MgZn4O5 (space group I-4m2) by PBE+U => computed direct gap Eg,dir 1.545 eV [measured: Zn0.8Mg0.2O (alloy, Fm-3m): smallest direct gap 4.73 eV (film, abstract says band gap)]
Ge5Si3 (space group R3m) by LAK => computed direct gap Eg,dir 1.343 eV